{"formula": "TaN", "sg": "P-62m", "measured": "TaN (hexagonal): formation enthalpy -251 kJ/mol (298 K)", "xc": "SevenNet-0 (machine-learned potential)", "formation energy [eV per atom]": -0.99}
{"formula": "ordered Cd₀.₅Zn₀.₅Ga₂O₄", "sg": "F4̄3m, #216", "case": "+3% strain along [001], no Poisson relaxation", "xc": "GFN1-xTB (tight binding)", "total energy per atom referenced to zero strain [meV atom⁻¹]": 3.482, "stress along the uniaxial loading direction (positive for tension) [GPa]": 3.059}
{"formula": "ordered SrZr₀.₅Hf₀.₅O₃", "sg": "P4mm, #99", "xc": "r2SCAN+rVV10", "volume per atom [A^3/atom]": 14.0}
{"formula": "TiFeO₃", "sg": "R3c, #161", "case": "(0001) in-plane biaxial strain of +1%", "measured": "unstrained TiFeO3 (ilmenite, R-3): ordered moment 4 μB (for Fe)", "xc": "PBE", "largest atomic spin magnetic moment [μB]": 3.454, "total energy per atom referenced to zero strain [meV atom⁻¹]": 1.545, "average in-plane stress (tensile positive) [GPa]": 2.743}
{"formula": "La2PtAlSn2", "sg": "Imm2", "case": "+2.4% biaxial strain in the (001) plane, other dimensions held", "xc": "SevenNet-l3i5 (machine-learned potential)", "total energy per atom referenced to zero strain [meV atom⁻¹]": 13.01, "average in-plane stress (tensile positive) [GPa]": 3.079}
{"formula": "Pd₃Ni₄Ge₄Si", "sg": "I4mm, #107", "case": "(001) in-plane biaxial strain of -1%", "xc": "AM05", "average DOS within approximately ±0.4 eV of the Fermi level [states/eV per atom]": 0.418}
{"formula": "WZ aluminum arsenide", "measured": "AlAs (F-43m): volume 22.67 Å³/atom (diffraction)", "xc": "r2SCAN", "volume per atom [A^3/atom]": 22.9}
{"formula": "MnFe2Pd3Ni6", "sg": "Pmm2", "xc": "PBEsol", "average DOS within approximately ±0.4 eV of the Fermi level [states/eV per atom]": 0.806, "spin polarisation in the vicinity of the Fermi level [%]": -40.56, "largest atomic spin magnetic moment [μB]": 3.414}
{"formula": "ZrTaNb₄N₆", "sg": "P3m1, #156", "xc": "TPSS", "average DOS within approximately ±0.4 eV of the Fermi level [states/eV per atom]": 0.242}
{"formula": "ordered In₀.₇₅Ga₀.₂₅N", "sg": "Cm, #8", "xc": "LDA", "volume per atom [A^3/atom]": 14.0}
{"formula": "Nb₃Co₃SnGeSi₂", "sg": "Pm, #6", "case": "-1% axial strain in the [100] direction", "xc": "r2SCAN", "volume per atom [A^3/atom]": 15.4}
{"formula": "Cd₃Sn₅O₈", "sg": "Fmm2, #42", "xc": "LAK", "average DOS within approximately ±0.4 eV of the Fermi level [states/eV per atom]": 0.120}
{"formula": "Mg₂GeO₂Te₂", "sg": "Cm, #8", "xc": "MACE-MPA-0 (machine-learned potential)", "remark": "without LO-TO splitting", "highest optical phonon frequency at Γ [cm-1]": 636}
{"formula": "TlAlAs₂", "sg": "P4/mmm, #123", "case": "P = 4.5 GPa", "xc": "PBE", "Fermi velocity averaged over the Fermi surface [10⁵ m/s]": 9.497}
{"formula": "GaN", "sg": "R-3m", "measured": "GaN (wurtzite, P63mc): electronic permittivity 5.2 (averaged over three Cartesian directions)", "xc": "PBE", "remark": "doubtful", "mean high-frequency relative permittivity": 8.551}
{"formula": "TaVSe₅", "sg": "I4mm, #107", "case": "P = 6 GPa", "xc": "PBE", "magnetization M [μB per atom]": 0.00}